Calculated properties

Pb3Zn2SeTe4 (C2/m), -0.8% uniaxial strain along [100] by PET-MAD-S 1.6 (machine-learned potential) → V/N 32.3 A^3/atom
Cs3MgFe2F9 (P63/mmc) by DFT (r2SCAN) → largest local spin magnetic moment μ<sub>spin</sub> 3.700 Bohr magnetons
lanthanum praseodymium chloride LaPrCl<sub>6</sub> (P-6, No. 174), +0.8% biaxial strain in the (0001) plane by DFT (r2SCAN) → net magnetization 0.25 μ_B/atom
sodium hydride NaH (Fm-3m, No. 225) by r²SCAN+D3(BJ)-ATM (remark: without LO-TO splitting) → highest Γ-point phonon frequency 567 cm⁻¹ [measured: highest zone-centre phonon 500.3 cm⁻¹ (powder, zone-centre TO phonon)]